At the MACE-MPA-0 (machine-learned potential) level, Ba2Zn2SiGe in P-6m2, no. 187 shows a formation energy per atom of -0.43 eV per atom. At the r2SCAN level, LaInS2 in R3m shows a theoretical bandgap energy of 1.74 eV. At the r2SCAN level, antiperovskite Co4N ((111)-plane biaxial strain: +3%, cell clamped out of plane) shows a magnetization M of 1.38 Bohr magnetons per atom. At the r2SCAN level, V3B4 in Immm (on the lattice of Mo3B4) shows a mean nearest-neighbor separation of 2.036 angstrom and a mean first-shell distance ⟨R⟩ for the V site of 2.366 angstrom. According to WC, CaNbSbO6 in Cm, no. 8 has a m_e* of 0.72 mₑ. At the rVV10 level, Pb2Ca2IBr7 in Cm, no. 8 shows a m_e* of 0.63 mₑ. At the r2SCAN level, Mo2RuIr5Al4 in I4/mmm, no. 139 shows a formation energy per atom of -0.75 eV per atom. At the LAK level, CaMo2O4 in I41/amd (+2.4% uniaxial strain along [100]) shows a maximum spin magnetic moment on a single atom of 2.257 Bohr magnetons. At the PBEsol+DMFT level, Co2Ge2STe3 in R3m, no. 160 (lattice fixed to that of Sn2Ge2STe3) shows a largest lasting magnetic moment of any d shell in the paramagnetic regime of 1.184 Bohr magnetons and a largest instantaneous d-electron local moment of 1.634 Bohr magnetons. At the HISS level, SrTiSi2O7 in Cmcm, no. 63 (uniaxially strained by +1.5% along [001]) shows a theoretical bandgap energy of 6.84 eV. At the PET-MAD-S 1.6 (machine-learned potential) level, Rb2PdF3Cl in Amm2, no. 38 shows a lowest zone-centre optic mode frequency (negative when imaginary) of 67.74 cm⁻¹. According to PBEsol, AgInSTe in Cc, no. 9 has a lowest zone-centre optic mode frequency (negative when imaginary) of 30.94 cm⁻¹. According to Hartree-Fock, rocksalt SrO (uniaxially strained by +0.75% along [001]) has a theoretical direct gap E_g,dir of 12.94 eV. Experiment gives unstrained SrO (NaCl structure, Fm-3m) a smallest direct gap of 5.79 eV (2 K, at X). At the HSE06 level, TiNi5Sb in P4/mmm, no. 123 shows a theoretical bandgap energy of 0.00 eV. According to HSE06, AgCuInGaTe4 in I-4, no. 82 has a theoretical bandgap energy of 1.09 eV. According to LDA, CsBaIrH6 in F-43m, no. 216 (remark: doubtful) has a hole conductivity effective mass (directional harmonic mean) of 7.535 mₑ. At the r²SCAN+D3(BJ)-ATM+SOC level, NbPd in P4/mmm, no. 123 shows a mean atomic volume of 16.0 Å³/atom. According to WC, TiPdIrAu in I-4m2, no. 119 (lattice fixed to that of TiPdNiAu) has a theoretical bandgap energy of 0.00 eV. According to r²SCAN+rVV10, BaTlSe6I in P-6m2, no. 187 has a mean atomic volume of 35.3 Å³/atom. According to mBEEF, Zn2As2O7 in C2/m (at 15 GPa) has a mean atomic volume of 10.9 Å³/atom. As measured, Zn2As2O7 (C2/c) at ambient pressure has a volume of 12.13 Å³/atom (240 K, diffraction). At the r2SCAN level, TiGaSi in Cmcm, no. 63 (+2.4% (001) biaxial strain) shows a mean atomic volume of 15.4 Å³/atom. According to PBEsol+U, Hg2MnZnS2Se2 in P1, no. 1 has a magnetization M of 0.00 Bohr magnetons per atom. At the HSE06 level, Sc6Sn2O in Fm-3m, no. 225 shows a lowest zone-centre optic mode frequency (negative when imaginary) of 101.0 cm⁻¹. At the LDA level, Mg3N2 in P63/mmc (-2.25% biaxial strain in the (0001) plane, other dimensions held) (remark: without LO-TO splitting) shows a highest-frequency Γ mode without LO–TO splitting of 726 cm⁻¹. At the PET-OMat-S (machine-learned potential) level, Cs2KRbPt2C4 in Cm (-1% biaxial strain in the (010) plane) (remark: without LO-TO splitting) shows a highest-frequency Γ mode without LO–TO splitting of 1831 cm⁻¹. According to PBEsol, Rb2PdCuF6 in Fm-3m, no. 225 has a magnetization M of 0.06 Bohr magnetons per atom. According to vdW-DF3-opt2, LiAuS in Cmcm, no. 63 has a formation energy per atom of -0.73 eV per atom. According to r²SCAN+rVV10, Fe2Ga2S5 in P-3m1, no. 164 (uniaxially strained by +1.2% along [11-20]) (remark: not the ground state) has a lowest zone-centre optic mode frequency (negative when imaginary) of -513.4 cm⁻¹. According to rev-vdW-DF2, L12 TaIr3 (pressure: 8 GPa) has a mean atomic volume of 14.5 Å³/atom. Experimentally, TaIr3 (Pm-3m) at ambient pressure has a volume of 14.70 Å³/atom (diffraction). At the PBEsol level, Ti4GaSn in C2/m, no. 12 shows a ρ(300 K) of 35.1 μΩ-cm. According to LDA, HfTiTe6 in Pm, no. 6 has a density of electronic states g(E) within roughly 0.4 eV on either side of the Fermi level of 0.368 states/eV per atom and a ΔE_mix vs. P21/m HfTe3 and P21/m TiTe3 of 5.582 meV per atom. At the r2SCAN level, NbNi4Ga in C2/m, no. 12 (-2% (010) biaxial strain) shows a cell parameter a of 8.105 angstrom, a b of 3.548 angstrom, a cell length c of 5.302 angstrom, a density of 9.151 g/cm³, a mean nearest-neighbor separation of 2.538 angstrom and a minimum first-shell distance around Ni of 2.532 angstrom.